DFT results

DFT-PBEsol run on Zn3Mn (space group Pm-3m) (remark: not the ground state) finished: V/N = 13.0 Å³ per atom; vs experiment: volume = 14.38 Å³/atom (diffraction)
SevenNet-l3i5 (machine-learned potential) run on tetragonal Ni2TlSe2 (nickel thallium selenide) (space group I4/mmm, #139) finished: V/N = 20.2 Å³ per atom; vs experiment: volume = 20.04 Å³/atom (diffraction)